DFT results

PBEsol gives MnWP₂ (space group P6̄m2, #187) (at 3 GPa) an electronic density of states near the Fermi level (within about 0.4 eV) of 0.497 states/eV per atom and a maximum spin magnetic moment on a single atom of 1.444 Bohr magnetons.
Experimentally, InSb (F-43m) has a highest zone-centre phonon of 180 cm⁻¹ (zinc blende, Raman spectroscopy). PET-MAD-S 1.6+D3(BJ) (machine-learned potential) gives zinc-blende indium(III) antimonide (remark: without LO-TO splitting) a top zone-centre optical mode of 179 cm-1.
PBE gives MgZnO2 (space group Cm) (Cm order with 56% unlike pairs) a V/N of 12.3 A^3/atom.
PBE gives a 2D slab of TaSnS₄ (remark: without LO-TO splitting) a top zone-centre optical mode of 331 cm-1.